compound; symmetry; method; formation enthalpy [eV atom⁻¹]; experiment
AlNiY; P6̄2m; r2SCAN+D4; -0.58; -
Cr₃Si; Pm3̄n; r2SCAN0; -0.05; formation enthalpy -30 kcal/mol (298 K)
antifluorite Na₂S; -; MACE-MPA-0 (a learned potential that was trained on PBE), at its own relaxed structure and not DFT's; -1.08; formation enthalpy -365 kJ/mol (298 K, thermochemical tables)
CsGdHgSe₃; Cmcm; DFT-LDA; -1.28; -
Co₂SiTi; Fm3̄m; DFT (PBE); -0.67; formation enthalpy -0.636 eV per atom (give or take 0.018, at 298 K, by direct synthesis calorimetry)
BiO₁₂P₃Pb₃; Cc; rev-vdW-DF2; -2.00; -
Bi₂Br₉Cs₃; P3̄m1; r2SCAN+rVV10; -1.42; -
high-temperature Ge₃Ru₂; -; r2SCAN meta-GGA; -0.32; -
NdPt2; Fd-3m; r2SCAN+D4; -1.13; formation enthalpy -293.8 kJ/mol (powder, direct synthesis calorimetry)
alpha-GaN; -; LAK; -0.65; formation enthalpy -160 kJ/mol, or -0.85 eV/atom
BaNaO₉P₃; P2₁2₁2₁; BLYP; -2.44; -
orthorhombic CMo₂; -; r2SCAN+D3; -0.14; formation enthalpy -52.3 kJ/mol (orthorhombic, 298 K)
Ni₃Sn₄; C2/m; r2SCAN meta-GGA; -0.17; formation enthalpy -168 kJ/mol, or -0.249 eV per atom
Cs2TlAgBr6; Fm-3m; HSE06 hybrid DFT; -1.14; -
FeAl2O4; Fd-3m; vdW-DF2; -2.75; formation enthalpy -1995.3 kJ/mol (298 K)
Yb2Ti2O7; Fd-3m; r2SCAN+rVV10, corrected for spin-orbit coupling; -3.54; -